First-principles data

Q: What does PBE give for MnFe₃ in No. 12 (+3% uniaxial strain along [001])?
A: The mean atomic volume is 11.2 Å³/atom.

Task: estimate the PBE result for VWN2 in Pmm2.
Answer: mean atomic volume 9.5 Å³/atom

Task: estimate the PET-MAD-S 1.6 (machine-learned potential) result for GeSi2O6 in C2 (+2% biaxial strain in the (001) plane).
Answer: mean atomic volume 13.4 Å³/atom

Q: What does PBEsol give for β-iron monoboride (-1.6% biaxial strain in the (001) plane)?
A: The mean atomic volume is 7.7 Å³/atom.
Measurements on unstrained FeB (Pnma) find a volume of 8.23 Å³/atom (300 K, diffraction).

Q: What does PBEsol give for ScMg2Se3F in P-6m2 (-3% biaxial strain in the (0001) plane)?
A: The mean atomic volume is 17.3 Å³/atom.

Task: estimate the Stillinger-Weber (force field) result for ordered Zn₀.₄Hg₀.₆Se₀.₂Te₀.₈ in No. 44.
Answer: mean atomic volume 30.4 Å³/atom

Q: What does WC give for YSc₂N₃ in No. 71?
A: The mean atomic volume is 12.2 Å³/atom.

Q: What does PBE+D3 give for InBP₂ in No. 160 (-2% biaxial strain in the (0001) plane)?
A: The mean atomic volume is 17.6 Å³/atom.

Task: estimate the PBE result for HfSn3S8 in R-3m (-1% uniaxial strain along [1-100]).
Answer: mean atomic volume 24.1 Å³/atom

Task: estimate the PET-OMat-S (machine-learned potential) result for ErYHgCd in No. 216.
Answer: mean atomic volume 25.7 Å³/atom

Q: What does PET-OMAD-S (machine-learned potential) give for Pt in Fm-3m?
A: The mean atomic volume is 15.0 Å³/atom.
In experiments on it, the volume is 15.08 Å³/atom (diffraction).

Task: estimate the r2SCAN+rVV10 result for CsCl-type TlI in Pm-3m.
Answer: mean atomic volume 36.9 Å³/atom
Measurements on it find a volume of 36.99 Å³/atom (diffraction).

Task: estimate the EAM (force field) result for ordered W₀.₇₅Mo₀.₂₅ in No. 10 (-1.6% biaxial strain in the (100) plane).
Answer: mean atomic volume 15.6 Å³/atom

Task: estimate the PET-MAD-S 1.6 (machine-learned potential) result for ordered In₀.₅Ga₀.₂₅Al₀.₂₅N in No. 6 (-1% uniaxial strain along [001]).
Answer: mean atomic volume 13.1 Å³/atom

Task: estimate the PET-OMat-S (machine-learned potential) result for NiCu₄ in No. 166 (+1.2% uniaxial strain along [0001]).
Answer: mean atomic volume 11.6 Å³/atom

Task: estimate the MACE-MPA-0 (machine-learned potential) result for Ti₅VO₁₀ in No. 38.
Answer: mean atomic volume 11.9 Å³/atom

Task: estimate the PBEsol result for Ga4AlN5 in I-4m2 (+0.75% biaxial strain in the (100) plane).
Answer: mean atomic volume 11.4 Å³/atom

Q: What does RPBE give for Li3FeN2 in Ibam (at 8 GPa) (remark: doubtful)?
A: The mean atomic volume is 8.7 Å³/atom.

Q: What does MACE-MPA-0 (machine-learned potential) give for Ga₂AlN₃ in No. 156 (-1% biaxial strain in the (0001) plane)?
A: The mean atomic volume is 11.2 Å³/atom.

Q: What does PBE give for TiRuO3 in R3c?
A: The mean atomic volume is 10.4 Å³/atom.

Task: estimate the PBEsol result for ordered Ge₀.₅Si₀.₅O₂ in No. 14 (+0.5% uniaxial strain along [010]).
Answer: mean atomic volume 8.6 Å³/atom

Q: What does rev-vdW-DF2 give for TaReTe₄ in No. 164 (at 6 GPa)?
A: The mean atomic volume is 23.4 Å³/atom.

Task: estimate the PBE+D3(BJ) result for B₂NP in No. 35.
Answer: mean atomic volume 12.5 Å³/atom

Q: What does PBE give for Na₃Ta₂NbO₉ in No. 164?
A: The mean atomic volume is 12.6 Å³/atom.